DFT results

Within DFT-r2SCAN, rhombohedral BaTiO3 [R3m] (+1% uniaxial strain along [11-20]) is found to have a lattice constant c of 6.975 Å, a density of 5.937 g/cm³, a mean distance to the nearest neighbour of 2.067 Å, a shortest distance from Ti to its first shell of neighbours of 1.871 Å and a mean transverse strain of -0.285 %. In experiments on unstrained BaTiO3 (P4mm), the density is 6.02 g/cm³ (300 K). In experiments on unstrained BaTiO3 (R3m), a = 5.654, c = 6.954 Å (diffraction).